First-principles data

According to PET-MAD-S 1.6 (machine-learned potential), NaPdTl2F6 (I4/mmm) has an incompressibility of 48 GPa.
According to r2SCAN, chalcopyrite ZnGeP2 (I-42d) has an incompressibility of 84 GPa. When it is measured, the bulk modulus is 79 GPa (energy-dispersive x-ray diffraction in a diamond anvil cell).
According to MACE-MPA-0 (machine-learned potential), Fe2PtNi6 (C2/m) has an incompressibility of 209 GPa.
At the MACE-MPA-0 (machine-learned potential) level, HfFeGe (P4/nmm) shows an incompressibility of 133 GPa.